Ag2PdSn [P3m1]
functional: PBEsol
formation energy: -0.05 eV per atom

WCl6 [R-3], at 3 GPa
functional: HSE06+D3
change in volume: -19.34 %

SrLi2Au2Al2 [R-3m]
functional: PBEsol
formation energy: -0.44 eV per atom

CS2 [Cmce], 1.5 GPa
functional: HSE06+D3
lattice constant a: 6.070 Å
lattice constant b: 5.238 Å
lattice constant c: 8.994 Å
density: 1.768 g/cm³
mean distance to the nearest neighbour: 1.541 Å
shortest distance from C to its first shell of neighbours: 1.541 Å
lab value: CS2 (Cmce): a = 6.344, b = 5.524, c = 8.997 Å (single crystal, 143 K, single-crystal X-ray diffraction, on the paper's own axes); CS2 (Cmce) at ambient pressure: density = 1.554 g/cm³

PuRu2Si2 [Fmmm], +3.6% (001) biaxial strain
functional: PBEsol+SOC
remark: not the ground state
net magnetic moment: 0.00 μB per atom

Mg2Pb2S2TeSe [Pm]
functional: mTASK
hole mass (harmonic mean over directions): 0.349 m_e
median energy of the optical transitions: 6.054 eV

Pr2PdZnO6 [R-3]
functional: PBEsol+SOC
net magnetic moment: 0.39 μB per atom

rock-salt YSe [Fm-3m]
functional: SevenNet-l3i5 (machine-learned potential)
volume: 24.2 Å³ per atom
lab value: volume = 23.76 Å³/atom (diffraction)